DFT results

Q: What does DFT-PBE give for tetragonal scheelite BiVO4 [I41/a] (started as C2/c)?
A: The D_calc is 6.838 g cm⁻³, the mean nearest-neighbor separation is 1.859 Å, the cell length a is 5.171 Å, the c-axis lattice parameter is 11.77 Å and the min. NN distance for Bi is 2.453 Å.
Experiment gives it a = 5.147, c = 11.722 Å (tetragonal scheelite type). Experiment gives BiVO4 (pucherite, Pbcn) a density of 6.57 g/cm³.

Task: estimate the DFT-PBE result for Ta2V3CN4 [P3m1].
Answer: cell length a 2.865 Å, c-axis lattice parameter 13.74 Å, D_calc 9.910 g cm⁻³ and mean nearest-neighbor separation 2.120 Å

Task: estimate the PBE+D3(BJ) result for HfSn3S7Se [P3m1] (at 4.5 GPa).
Answer: average volume per atom 20.5 Å3/atom

Task: estimate the DFT-r2SCAN result for MoTa5N6 [P-6m2] (ε_biax = +2.4% in the (0001) plane, all other strains zero).
Answer: density of electronic states g(E) within roughly 0.4 eV on either side of the Fermi level 0.163 states/eV per atom, energy relative to the unstrained structure 31.37 meV per atom and mean in-plane normal stress in the tension-positive convention 18.62 GPa

Task: estimate the DFT-PBEsol result for Cr2SbTe [P-6m2] (+1.2% isotropic strain within the (0001) plane).
Answer: average volume per atom 20.4 Å3/atom

Q: What does RPBE give for rhombohedral NbKO3 [R3m]?
A: The average volume per atom is 14.1 Å3/atom.
Experimentally, NbKO3 (P4mm) has a volume of 12.98 Å³/atom (diffraction).

Task: estimate the DFT-PBE result for an ultrathin sheet of WCu2S2Se2 (-1.6% in-plane biaxial strain).
Answer: hole effective mass (harmonic mean over directions) 0.502 mₑ

Task: estimate the DFT-PBEsol result for a sheet of ZrSSe (+1.5% biaxial strain in its plane).
Answer: conduction-band effective mass 0.45 mₑ

Task: estimate the DFT-PBEsol result for GaSbN2 [P3m1] (on the lattice of GaAlN2).
Answer: density of electronic states g(E) within roughly 0.2 eV on either side of the Fermi level 0.308 states/eV per atom and average band velocity magnitude at EF 4.340 10⁵ m/s

Task: estimate the DFT-r2SCAN result for an ultrathin sheet of WMoTe3S.
Answer: IP 5.03 eV

Task: estimate the DFT-PBEsol result for Ge3Si3N8 [Pm] (ε_biax = -3% in the (001) plane, all other strains zero).
Answer: theoretical band gap 3.78 eV

Task: estimate the PET-OMat-S (machine-learned potential) result for WTiZr2Si4 [Pmm2] (remark: without LO-TO splitting).
Answer: highest Γ-point phonon frequency 394 cm-1